DFT results

According to MACE-MPA-0 (machine-learned potential), Cu4Mn4PAs3 [Amm2] (-2% biaxial strain in the (001) plane) (remark: not the ground state) has a volume of 13.7 Å³/atom.

According to PBEsol, Hg$_2$STe [No. 156] (remark: doubtful) has a volume of 30.0 Å³/atom.

In the lab, ZnTe (P63mc) shows a volume of 27.59 Å³/atom (diffraction). At the PET-OMat-S (machine-learned potential) level, wurtzite zinc telluride [No. 186] shows a volume of 29.6 Å³/atom.

According to CHGNet 0.3.0 (machine-learned potential), Si$_2$CGe [No. 156] (remark: doubtful: it relaxed to a cell whose proportions differ from the given one's by over 8%) has a volume of 14.5 Å³/atom.

At the SevenNet-l3i5 (machine-learned potential) level, Pd$_2$GeSi [No. 4] (remark: doubtful: it relaxed to a cell whose proportions differ from the given one's by over 8%) shows a volume of 15.3 Å³/atom.

According to PBE, TaNb5N6 [Cm] (+3% biaxial strain in the (001) plane) has a volume of 11.2 Å³/atom.

In experiments on SiC (R3m), the volume is 10.35 Å³/atom (diffraction). According to LDA, carborundum (SiC) [No. 4] has a volume of 10.3 Å³/atom.

At the SevenNet-l3i5 (machine-learned potential) level, PbSi$_2$CGe$_2$ [No. 44] shows a volume of 20.5 Å³/atom.

According to PBEsol, Ba3VMnO8 [R3m] has a volume of 15.5 Å³/atom.

At the r²SCAN+rVV10 level, W2SSe3 [P21/m] shows a volume of 20.1 Å³/atom.

According to PBE, Cd$_2$TiGeO$_6$ [No. 146] (-2% biaxial strain in the (0001) plane) has a volume of 11.8 Å³/atom.

At the PET-MAD-S 1.6 (machine-learned potential) level, PdPtAl$_4$ [No. 166] (at 7.5 GPa) shows a volume of 16.3 Å³/atom.

According to PET-OMat-S (machine-learned potential), Mg$_2$CdZnS$_4$ [No. 6] has a volume of 23.1 Å³/atom.

At the LDA level, Ti6InPb [P-6m2] shows a volume of 17.0 Å³/atom.

According to PBE, SnCSi [No. 8] has a volume of 17.0 Å³/atom.

At the PET-OMat-S (machine-learned potential) level, LaMnAg$_2$ [No. 123] shows a volume of 21.8 Å³/atom.